Simulation summary

| Compound | Space group | System | Method | Result | measured |
|---|---|---|---|---|---|
| Cu₃HgC | Pm3̄m | +2.4% biaxial strain in the (001) plane | MACE-MPA-0 (machine-learned potential) | energy relative to the unstrained cell 8.408 meV/atom; mean in-plane stress, positive in tension 4.184 GPa | - |
| Cd₃ZnSe₄ | Pm | - | PBEsol | mean electron mass 0.06 m_e | - |
| orthorhombic strontium zirconium trioxide | Pnma | - | r2SCAN | energy of formation -3.64 eV/atom | formation enthalpy = -1768 kJ/mol (orthorhombic perovskite, powder, 298.15 K, emf third-law analysis combined with binary oxide data) |
| Ba₂RuMnBi₄ | I4̄m2 | +1.5% biaxial strain in the (001) plane, other dimensions held | MACE-MPA-0 (machine-learned potential) | energy relative to the unstrained cell 3.571 meV/atom; mean in-plane stress, positive in tension 1.150 GPa | - |